FeMoO4Cl in P4/nmm, #129 / r²SCAN+rVV10 (remark: not the ground state) / mean atomic volume 16.6 Å^3/atom [experimental value: volume 16.24 Å³/atom (diffraction)]
Sr2ScRuO6 in R-3, #148 / DFT-HSE06 (remark: not the ground state) / theoretical largest gap near E_F 1.954 eV / theoretical HOMO-LUMO energy gap ΔE_HL 1.954 eV / largest local magnetic moment (spin contribution) 2.157 Bohr magnetons [experimental value: Sr2ScRuO6 (P21/c): ordered moment 1.97 μB (for Ru, 3 K, neutron powder diffraction)]
GeSi11 in P31m, #157, neutral vacant Si site (site 5 of 5), 36-atom cell, Si-rich growth conditions / SevenNet-l3i5 (machine-learned potential) / ΔE_f 2.18 eV
AgAuB2O4 in C2 / HSE06+D3 / mean atomic volume 12.9 Å^3/atom
SrLa4Pt4, slab cut parallel to the (100) plane, around 10 Å in thickness, indices relative to the ordered structure's axes / DFT-PBEsol / a 5.855 Å / b lattice parameter 9.526 Å / mean nearest-neighbour distance 2.845 Å / thickness t measured between outermost atomic centres 8.179 Å
Hf3Co2Ga4 in P3, #143, neutral antisite Hf on the Ga sublattice (12-fold site), 27 atoms per supercell / HISS / DOS within ~0.4 eV of E_F 0.298 states/eV per atom
YCuOSe in P4/nmm, #129, (100) facet, 7.7-Å-thick slab / DFT-HSE06 / mean nearest-neighbour distance 2.262 Å / geometric slab thickness excluding atomic radii 5.911 Å / minimum atomic pair distance r_min 2.092 Å
BaSrCu2O4 in P-1 / DFT-PBEsol / ΔH_mix relative to SrCuO2 (Cmcm) and BaCuO2 (Cmcm) 12.19 meV atom⁻¹